{"compound": "rhombohedral Bi2MgTiO6", "space_group": "R3", "method": "HSE06, of the electrons alone, at long wavelengths", "birefringence δ": 0.090, "optical refractive index": 2.294}
{"compound": "SiC3", "space_group": "P63mc", "method": "r2SCAN, of the electrons alone, at long wavelengths", "birefringence δ": 0.842, "optical refractive index": 2.425}
{"compound": "monoclinic VO2F", "space_group": "Cc", "method": "r2SCAN, of the electrons alone, at long wavelengths", "birefringence δ": 0.488, "optical refractive index": 2.035}
{"compound": "orthorhombic InTaO3F2", "space_group": "Pmma", "method": "HSE06, of the electrons alone, at long wavelengths", "birefringence δ": 0.348, "optical refractive index": 1.858}
{"compound": "ScNb3O6", "space_group": "R-3c", "method": "HSE06, of the electrons alone, at long wavelengths", "birefringence δ": 1.170, "optical refractive index": 2.957}
{"compound": "Ca2MnO4", "space_group": "I41/acd", "method": "PBEsol+U, of the electrons alone, at long wavelengths", "birefringence δ": 0.173, "optical refractive index": 2.468}
{"compound": "Hg2Ta2O7", "space_group": "Fd-3m", "method": "HSE06, of the electrons alone, at long wavelengths", "birefringence δ": 0.000, "optical refractive index": 2.332}
{"compound": "monoclinic ordered Ga0.5Al0.5Sb0.75As0.25", "space_group": "C2", "method": "r2SCANh, of the electrons alone, at long wavelengths", "birefringence δ": 0.023, "optical refractive index": 3.321}
{"compound": "CrTaO4", "space_group": "P-421m", "method": "PBEsol+U, of the electrons alone, at long wavelengths", "birefringence δ": 0.128, "optical refractive index": 2.467}
{"compound": "Si5As6H2", "space_group": "I-43m", "method": "r2SCAN, of the electrons alone, at long wavelengths", "birefringence δ": 0.000, "optical refractive index": 2.841}
{"compound": "hexagonal ordered W0.5Mo0.5S2", "space_group": "P-6m2", "method": "r2SCAN, of the electrons alone, at long wavelengths", "birefringence δ": 1.372, "optical refractive index": 3.345}
{"compound": "triclinic Mg2Ti3O8", "space_group": "P-1", "method": "PBE0, of the electrons alone, at long wavelengths", "birefringence δ": 0.335, "optical refractive index": 2.048}
{"compound": "orthorhombic CaLuB3O7", "space_group": "Cmm2", "method": "r2SCAN, of the electrons alone, at long wavelengths", "birefringence δ": 0.050, "optical refractive index": 1.817}
{"compound": "beta-HBO2", "experiment": "refractive index = 1.57 (at 589 nm, middle principal value)", "method": "r2SCAN, of the electrons alone, at long wavelengths", "birefringence δ": 0.150, "optical refractive index": 1.534}
{"compound": "tetragonal Zr2TiGeO8", "space_group": "I-42m", "method": "r2SCAN, of the electrons alone, at long wavelengths", "birefringence δ": 0.002, "optical refractive index": 2.352}
{"compound": "SrBrF5", "space_group": "P21/m", "method": "PBE0, of the electrons alone, at long wavelengths", "birefringence δ": 0.166, "optical refractive index": 1.441}
{"compound": "monoclinic ordered PbZr0.75Ti0.25O3", "space_group": "Pm", "method": "HSE06, of the electrons alone, at long wavelengths", "birefringence δ": 0.062, "optical refractive index": 2.289}
{"compound": "orthorhombic In2TiO5", "space_group": "Pnma", "method": "r2SCANh, of the electrons alone, at long wavelengths", "birefringence δ": 0.120, "optical refractive index": 2.159}
{"compound": "orthorhombic Rb2AuAs", "space_group": "Cmcm", "method": "r2SCAN, of the electrons alone, at long wavelengths", "birefringence δ": 0.627, "optical refractive index": 2.473}
{"compound": "orthorhombic ordered CdSe0.75S0.25", "space_group": "Pmn21", "experiment": "CdSe0.75S0.25 (alloy, P63mc): refractive index = 2.38 (film, transmission)", "method": "HSEsol, of the electrons alone, at long wavelengths", "birefringence δ": 0.020, "optical refractive index": 2.427}
{"compound": "monoclinic WO2(SeO3)", "space_group": "P21/c", "method": "r2SCAN, of the electrons alone, at long wavelengths", "birefringence δ": 0.256, "optical refractive index": 2.080}
{"compound": "SrCaTa2O4N2", "space_group": "P21", "method": "HSE06, of the electrons alone, at long wavelengths", "birefringence δ": 0.053, "optical refractive index": 2.362}
{"compound": "cubic Sr2TiGeO6", "space_group": "Fm-3m", "method": "PBE0, of the electrons alone, at long wavelengths", "birefringence δ": 0.000, "optical refractive index": 2.091}
{"compound": "orthorhombic CaNb2O4", "space_group": "Pbcm", "method": "HSE06, of the electrons alone, at long wavelengths", "birefringence δ": 1.187, "optical refractive index": 2.780}
{"compound": "SrAcGaTiO6", "space_group": "F-43m", "method": "PBE0, of the electrons alone, at long wavelengths", "birefringence δ": 0.000, "optical refractive index": 2.112}
{"compound": "trigonal Zn(OH)2·H2O", "space_group": "P31c", "method": "r2SCAN, of the electrons alone, at long wavelengths", "birefringence δ": 0.011, "optical refractive index": 1.478}
{"compound": "tetragonal BaTiO3", "experiment": "size of the birefringence = 0.072 (tetragonal, single crystal, at 546.1 nm), refractive index = 2.4 (perovskite)", "method": "r2SCAN, of the electrons alone, at long wavelengths", "birefringence δ": 0.151, "optical refractive index": 2.333}
{"compound": "layered perovskite BaLa4Ti4O15", "method": "r2SCAN, of the electrons alone, at long wavelengths", "birefringence δ": 0.116, "optical refractive index": 2.362}
{"compound": "triclinic MgWO4", "space_group": "P-1", "experiment": "MgWO4 (P2/c): refractive index = 2.167 (at 1064 nm, greatest principal value, prisms)", "method": "r2SCAN, of the electrons alone, at long wavelengths", "birefringence δ": 0.092, "optical refractive index": 1.618}
{"compound": "LaTiO2N", "space_group": "Ima2", "method": "r2SCAN, of the electrons alone, at long wavelengths", "birefringence δ": 0.158, "optical refractive index": 2.616}
{"compound": "CaMgMn2O4", "space_group": "Pc", "method": "HSE06, on the structure from r2SCAN, of the electrons alone, at long wavelengths", "birefringence δ": 0.014, "optical refractive index": 1.849}
{"compound": "CuGaTi2O6", "space_group": "C2/m", "method": "r2SCAN, of the electrons alone, at long wavelengths", "birefringence δ": 0.547, "optical refractive index": 2.229}